Computed values

Co2Pt3Zn [P4/mmm] by DFT (r2SCAN) → lightness (L*) 82, a* (CIELAB colour) -1, CIE 1976 b* coordinate 1, CIELAB chroma C* 1
C₈H₁₆Mn₃N₆O₁₆ [P1̄] by r²SCAN+U+rVV10 → average electron effective mass 8.40 m_e
Zr2AuIn [P4/mmm] by DFT (r2SCAN) (remark: elastically unstable) → elastic modulus c11 145 GPa, elastic modulus c12 95.2 GPa, elastic modulus c13 102 GPa, elastic modulus c33 178 GPa, elastic modulus c44 68.5 GPa, elastic modulus c66 -1.8 GPa
TlF [P4/nmm] by r²SCAN+rVV10 → energy offset between the first and second valence bands 1.02 eV
K₂Fe(SO₄)₂·6H₂O Tutton salt by r²SCAN+U → average volume per atom 11 Å3/atom; vs observed: volume 10.72 Å³/atom (298 K, diffraction)
Sr₇Ru₄O₁₉ [C2/m] by DFT (r2SCAN) → bulk modulus K 108 GPa
MgZrCu [P6̄2m] by DFT (r2SCAN) → average QTAIM charge of Mg 1.47 e, average QTAIM charge of Zr 1.04 e, average QTAIM charge of Cu -2.51 e
La2LuSe3 [P-3m1] by r²SCAN+rVV10 → Lu quadrupolar coupling constant CQ (absolute value) 104 MHz, highest ν_NQR(Lu) 22.3 MHz